Simulation summary

At the GGA-PBEsol level, tetragonal La₄Ag₃Au (P4/mmm) (P = 1 GPa) shows an average volume per atom of 25.8 Å³/atom.

At the MACE-MPA-0 (machine-learned potential) level, In4SiO8 (C2/m) shows an average volume per atom of 13.6 Å³/atom.

At the rev-vdW-DF2 level, orthorhombic Sb₂Se₃ shows an average volume per atom of 27.4 Å³/atom. Experiment gives it a volume of 27.09 Å³/atom (diffraction).

According to MACE-MPA-0 (machine-learned potential), gamma-TaNO has an average volume per atom of 13.9 Å³/atom. Experiment gives it a volume of 13.51 Å³/atom (diffraction).